Computed values

Compound & Symmetry & Case & Theory & Result & lab value \\
\hline
trigonal In$_{4}$Ga$_{2}$Te$_{3}$Se$_{3}$ & P3m1, #156 & +2.4% biaxial strain in the (0001) plane & HSE06+D3 & strain normal to the (0001) plane -1.831 % & - \\
orthorhombic cobalt & Cmcm, #63 & no spin & DFT (r2SCAN) & volume 10 Å³/atom & Co (Fm-3m): volume 11.13 Å³/atom (diffraction) \\